DFT results

Calculations on Mg2SnHg2S5 (R3m, No. 160) (under an applied pressure of 8 GPa) with BEEF-vdW yield a volume per atom of 19.2 Å³/atom. With SevenNet-0 (machine-learned potential), we obtain for FePd3Ni2 (Cmmm, No. 65) a volume per atom of 13.5 Å³/atom. When unstrained CaF2 (Fm-3m) is measured, the smallest direct gap is 12.1 eV (far-UV reflectance). Calculations on CaF2 (Fm-3m, No. 225) (+3% biaxial strain in (110), no Poisson relaxation) with hybrid DFT (HSE06) yield a computed smallest direct gap of 9.184 eV, a mh* (harmonic average over directions) of 2.048 m_0 and a mean biaxial stress (tension positive) of 4.935 GPa. Calculations on CdZnSeTe (Pmm2, No. 25) with DFT (PBEsol) yield a volume per atom of 27.8 Å³/atom. In the lab, unstrained Fe2O3 (R-3c) shows a volume of 10.09 Å³/atom (diffraction). Calculations on Rh2O3(II)-type Fe2O3 (+1% [100] uniaxial strain) with DFT (PBEsol) (remark: doubtful) yield a volume per atom of 8.2 Å³/atom. With HSEsol, we obtain for Hf3Ru2Ni (P4/mmm, No. 123) an electronic density of states near the Fermi level (within about 0.4 eV) of 0.502 states/eV per atom. In experiments on RuAl (Pm-3m), the shear modulus is 106 GPa (polycrystal, experimental column of Table 8) and the Young's modulus is 267 GPa. With optB88-vdW, we obtain for B2 RuAl (Pm-3m) an electronic density of states near the Fermi level (within about 0.2 eV) of 0.825 states/eV per atom, a mean Fermi velocity ⟨vF⟩ of 5.373 10⁵ m/s, a GH of 101.5 GPa, a Hill-averaged Young's modulus of 259.5 GPa, an elastic tensor component C11 of 304.1 GPa and an elastic tensor component C12 of 141.2 GPa. With hybrid DFT (HSE06), we obtain for Pb2Cd4Se3Te3 (Cm, No. 8) a me* of 0.42 m_0. Calculations on Ti4Ru5Al (P4/mmm, No. 123) (-1.2% [100] uniaxial strain) with DFT (r2SCAN) yield an electronic density of states near the Fermi level (within about 0.2 eV) of 0.226 states/eV per atom, a strain energy of 2.868 meV atom⁻¹ and an axial stress under uniaxial loading (tensile positive) of -4.902 GPa. Calculations on Hf3SnSe7Te (P3m1) (+2.4% biaxial strain in the (0001) plane, other dimensions held) with rev-vdW-DF2 yield a strain energy of 10.89 meV atom⁻¹ and a mean biaxial stress (tension positive) of 2.774 GPa. Calculations on C10H8Cl2AuI2N2 (P-1) with rVV10 yield a ΔEf of -0.11 eV/atom. Calculations on Ca3PSb (Pmmn) with PET-OMAD-S (machine-learned potential) (remark: without LO-TO splitting) yield a top zone-centre optical mode of 270 cm^-1.